Crystal & Space group & Case & Functional & Remark & Result & lab value \\
\hline
La2TiBiO6 & P4/mmm & - & AM05+U & - & density of states within about 0.2 eV of the Fermi level 0.727 states/eV per atom; spin polarisation near the Fermi level 70.05 %; largest spin moment on one atom 0.220 μB & - \\
Al1 B4 V1 & Pmmm & on the lattice of TaAlB4 & WC & - & density of states within about 0.2 eV of the Fermi level 0.384 states/eV per atom & - \\
strontium copper tellurate & Fm-3m & - & PBEsol & doubtful: a missing or small moment may come from starting with too little spin, or none & density of states within about 0.2 eV of the Fermi level 0.322 states/eV per atom & - \\
Al3 Cu1 Ni1 & P3m1 & - & r2SCAN & - & density of states within about 0.2 eV of the Fermi level 0.191 states/eV per atom & - \\
WGeSi & Cmcm & +1.6% uniaxial strain along [100], other dimensions held & PBE & doubtful & density of states within about 0.2 eV of the Fermi level 0.144 states/eV per atom & - \\
FeRh2Ni & P-6m2 & - & PBEsol & doubtful & density of states within about 0.2 eV of the Fermi level 1.781 states/eV per atom; mean Fermi velocity 2.512 10⁵ m/s & - \\
Ru2 Th1 & Fd-3m & +1% biaxial strain in the (001) plane & PBEsol & doubtful: the average over energy may be far from the value at the Fermi level itself, and can even change the other way & density of states within about 0.2 eV of the Fermi level 1.194 states/eV per atom & - \\
C5 Cr4 Ta1 & R-3m & no spin & PBE & - & density of states within about 0.2 eV of the Fermi level 0.806 states/eV per atom & - \\
Ni & Fm-3m & - & r2SCAN & - & density of states within about 0.2 eV of the Fermi level 1.431 states/eV per atom; mean Fermi velocity 3.194 10⁵ m/s; spin polarisation near the Fermi level -80.20 %; largest spin moment on one atom 0.774 μB & ordered moment = 0.6 μB (for Ni, reduced to saturation at 0 K) \\
SnSb & P4/mmm & +1.5% uniaxial strain along [110] & WC & - & density of states within about 0.2 eV of the Fermi level 0.539 states/eV per atom; energy relative to the unstrained cell 0.287 meV/atom; uniaxial stress, positive in tension 0.112 GPa & - \\
Co2 Ga5 Ru3 & R-3m & +1.5% biaxial strain in the (0001) plane & r2SCAN & doubtful & density of states within about 0.2 eV of the Fermi level 0.527 states/eV per atom & - \\
N2 Rb1 & I4/mmm & +1.5% biaxial strain in the (100) plane & LDA & - & density of states within about 0.2 eV of the Fermi level 0.580 states/eV per atom; mean Fermi velocity 3.700 10⁵ m/s; energy relative to the unstrained cell 1.477 meV/atom; mean in-plane stress, positive in tension 0.790 GPa & - \\
Pt3 S1 Se4 Te1 & Cm & - & PBE+D3(BJ) & - & density of states within about 0.2 eV of the Fermi level 0.434 states/eV per atom & - \\
Ta1 Te4 W1 & P-6m2 & - & LDA & - & density of states within about 0.2 eV of the Fermi level 0.527 states/eV per atom & - \\
Ge1 Ir2 Si1 & Pmn2_1 & -2% uniaxial strain along [100] & PBEsol & - & density of states within about 0.2 eV of the Fermi level 0.430 states/eV per atom; energy relative to the unstrained cell 1.030 meV/atom; uniaxial stress, positive in tension -1.296 GPa & - \\
γ-TiCu & - & +1.5% biaxial strain in the (110) plane & PBEsol & - & density of states within about 0.2 eV of the Fermi level 0.606 states/eV per atom; mean Fermi velocity 3.827 10⁵ m/s; energy relative to the unstrained cell 4.815 meV/atom; mean in-plane stress, positive in tension 3.857 GPa & - \\
TaNi3Cu3Ga & Pmmm & -2.4% uniaxial strain along [100], other dimensions held & PBE+SOC & - & density of states within about 0.2 eV of the Fermi level 0.991 states/eV per atom & - \\
breithauptite (NiSb) & P63/mmc & - & r²SCAN+rVV10 & - & density of states within about 0.2 eV of the Fermi level 0.448 states/eV per atom; mean Fermi velocity 7.232 10⁵ m/s & - \\
Co3 Cu5 Ru2 & P-6m2 & - & PBE & - & density of states within about 0.2 eV of the Fermi level 0.840 states/eV per atom; spin polarisation near the Fermi level -15.74 %; largest spin moment on one atom 1.386 μB & - \\
YTlGe & Cmcm & - & LDA+SOC & - & density of states within about 0.2 eV of the Fermi level 0.519 states/eV per atom & - \\
Al1 Co2 Cu1 & P4/mmm & - & revTPSS & - & density of states within about 0.2 eV of the Fermi level 1.167 states/eV per atom; spin polarisation near the Fermi level -69.81 %; largest spin moment on one atom 0.702 μB & - \\
zinc germanium dinitride & Ima2 & - & MS2 & - & density of states within about 0.2 eV of the Fermi level 0.086 states/eV per atom & - \\
HfN & P63/mmc & - & PBE & - & density of states within about 0.2 eV of the Fermi level 0.260 states/eV per atom & - \\
Ge1 Ti1 W1 & P-62m & - & PBEsol & - & density of states within about 0.2 eV of the Fermi level 0.890 states/eV per atom; shear modulus (Hill average) 70.89 GPa; Young's modulus (Hill average) 190.0 GPa; elastic constant C11 300.6 GPa; elastic constant C12 181.8 GPa; elastic constant C13 143.5 GPa & - \\
Ga2Al2N3Sb & Pm & on the lattice of Ga2Al2N3As & r2SCAN & - & density of states within about 0.2 eV of the Fermi level 0.105 states/eV per atom & - \\
In1 Ni1 Sb1 Zn1 & P3m1 & +1.5% biaxial strain in the (0001) plane & WC & - & density of states within about 0.2 eV of the Fermi level 0.403 states/eV per atom; mean Fermi velocity 7.539 10⁵ m/s & - \\
Co2Ni & Cm & - & r2SCAN & - & density of states within about 0.2 eV of the Fermi level 0.822 states/eV per atom; spin polarisation near the Fermi level -69.70 %; largest spin moment on one atom 1.894 μB & - \\
Ba2 S6 Ti1 V1 & P-3m1 & +2.25% biaxial strain in the (0001) plane & PBE & doubtful & density of states within about 0.2 eV of the Fermi level 0.338 states/eV per atom & - \\
Co1 Pd1 Si2 & P2_1 & +0.5% biaxial strain in the (001) plane & PBE & - & density of states within about 0.2 eV of the Fermi level 0.441 states/eV per atom; energy relative to the unstrained cell 0.359 meV/atom; mean in-plane stress, positive in tension 0.941 GPa & - \\
HfSnS4 & P-4m2 & - & PBEsol & doubtful & density of states within about 0.2 eV of the Fermi level 0.111 states/eV per atom & - \\
Se4 Ta1 W1 & - & 2D sheet & rSCAN & - & density of states within about 0.2 eV of the Fermi level 0.475 states/eV per atom & - \\
Sn2SbAuS5 & P3m1 & - & r2SCAN & - & density of states within about 0.2 eV of the Fermi level 0.479 states/eV per atom & - \\